Formula; Symmetry; Theory; Atomic volume [A^3/atom]; lab value
wolframite TaInO4; P2/c; GGA-PBE; 12.5; volume 11.98 Å³/atom (diffraction)
orthorhombic alpha-CuSCN; -; revPBE; 17.6; volume 16.53 Å³/atom (diffraction)